Co2FeAl in P4/mmm by DFT (PBE) -> theoretical bandgap 0.00 eV
TlCu₂Br₃ in Cmcm by HSEsol -> theoretical bandgap 3.10 eV
AgAu₃S₂ in C2/m by DFT (PBE) -> theoretical bandgap 0.22 eV
Ga₆SbBi₅ in Cm, -3% [010] uniaxial strain by DFT (PBEsol) -> theoretical bandgap 0.00 eV
Ta₂W₂MoN₅ in P3m1, +2.4% equibiaxial strain in (0001), other strain components zero by DFT (PBE) -> theoretical bandgap 0.00 eV
RhCuAl4 in I422, +1% uniaxial strain along [110] by DFT (PBE) -> theoretical bandgap 0.00 eV
LiNO₃ in R-3c, uniaxial strain ∥ [11-20]: +2.25%, transverse dimensions constant by HSE06@PBE -> theoretical bandgap 5.21 eV
VW₄Ge₃Si₇ in Cm by DFT (PBEsol) -> theoretical bandgap 0.00 eV
Pb2ZrTiO6 in Pmm2, +4.5% biaxial strain in the (001) plane, other dimensions held by hybrid DFT (HSE06) (remark: doubtful: the cells may differ in a second way, such as a distortion that only some of them made, so their differences needn't come from the stated change) -> theoretical bandgap 3.63 eV
M'-type YTaO₄ by DFT (r2SCAN) -> theoretical bandgap 4.57 eV [measured: optical gap = 5.1 eV (at an unstated temperature, from absorption and luminescence, on a powder)]
YSc2AlN4 in C2/m by SCAN -> theoretical bandgap 0.79 eV
Na₂Si₂O₅ in P4/mmm, +0.5% isotropic strain within the (100) plane by DFT (PBE) -> theoretical bandgap 1.21 eV